Calculations on monoclinic Nb2V4N3 (C2) with N12 yield a volume per atom of 11.2 Å^3/atom.
Calculations on trigonal Rh2In3 (P-3m1) (at 8 GPa) with HSE06 yield a volume per atom of 18.1 Å^3/atom.
Calculations on orthorhombic Au2Al (Cmc21) with rVV10 yield a volume per atom of 18.1 Å^3/atom.
With SevenNet-l3i5 (machine-learned potential), we obtain for tetragonal Lu2VAsO8 (I-4m2) a volume per atom of 13.0 Å^3/atom.
Calculations on hexagonal Ga4Se3S (P63mc) with SevenNet-0+D3(BJ) (machine-learned potential) yield a volume per atom of 24.0 Å^3/atom.
With HISS, we obtain for Ta3In (P4/mmm) a volume per atom of 18.6 Å^3/atom.
With rVV10, we obtain for trigonal Ti3PtS3Se5 (P3m1) a volume per atom of 21.5 Å^3/atom.
With r²SCAN+D4, we obtain for orthorhombic SrZn2O3 (Immm) a volume per atom of 12.2 Å^3/atom.
Calculations on cubic Rb2NaAsCl6 (Fm-3m) with PBEsol yield a volume per atom of 27.5 Å^3/atom.
Calculations on cubic ScCo2In (Fm-3m) with PBEsol yield a volume per atom of 14.3 Å^3/atom.
Calculations on tetragonal lithium peroxide (LiO) (P42/mnm) (-3% biaxial strain in the (001) plane) with PET-MAD-S 1.6 (machine-learned potential) yield a volume per atom of 9.3 Å^3/atom. Experiment gives unstrained LiO (P63/mmc) a volume of 8.47 Å³/atom (diffraction).
Calculations on rhombohedral LiBeP (R-3m) with r2SCAN yield a volume per atom of 13.3 Å^3/atom. In the lab, LiBeP (P4/nmm) shows a volume of 13.15 Å³/atom (diffraction).
With r²SCAN+SOC, we obtain for tetragonal ZnPd3 (I4/mmm) a volume per atom of 14.5 Å^3/atom.
With N12, we obtain for trigonal TaZr3Ti2N6 (P-3m1) a volume per atom of 10.6 Å^3/atom.
With PBEsol, we obtain for fluorite-type silicon dioxide a volume per atom of 7.8 Å^3/atom. Experimentally, SiO2 (P3121) has a volume of 12.58 Å³/atom (diffraction).
With PBEsol, we obtain for tetragonal CaAgInSi2 (I-4m2) a volume per atom of 20.4 Å^3/atom.